Calculations on neutral antisite Bi on the Sb sublattice in a sheet of SnBiSbS4 (supercell of 28 atoms) with PBEsol (remark: doubtful) yield an ionisation energy of 5.80 eV.
With r²SCAN+rVV10, we obtain for Al substituting for Pb (next to 5 S and 1 Se) in Pb4S3Se (space group Cmmm) (under +1.5% of biaxial strain in the (001) plane ({110} on the underlying cubic axes), 6.25% Al) a theoretical largest eigenvalue gap in the neighborhood of the Fermi level of 0.533 eV and a theoretical energy separation between the highest filled and lowest empty states of 0.000 eV.
Calculations on MgZnSi2O6 (space group R3) with rigid-ion Morse (force field) yield a cell volume per atom of 9.0 A^3/atom.
Calculations on the (100) facet of indium monochloride (InCl) (space group Cmcm) (4.3-Å-thick slab) with HSE06@PBE yield a theoretical energy band gap of 3.29 eV.
With revPBE, we obtain for rock-salt nickel monohydride(110) surface (10.5-Å-thick slab) a surface energy γ of 1.59 J m⁻².
Calculations on a slab model of the (0001) surface of GaAlO3 (~9 Å thick, outermost Ga replaced by Bi) with HSE06@PBE yield an electron affinity of 0.94 eV.
With PBEsol, we obtain for Sn2GeGa5 (space group P3m1) an average DOS within approximately ±0.4 eV of the Fermi level of 0.442 states/eV per atom.
With PBE, we obtain for BN (space group F-43m) a cell volume per atom of 6.0 A^3/atom. In experiments on it, the volume is 5.91 Å³/atom (diffraction).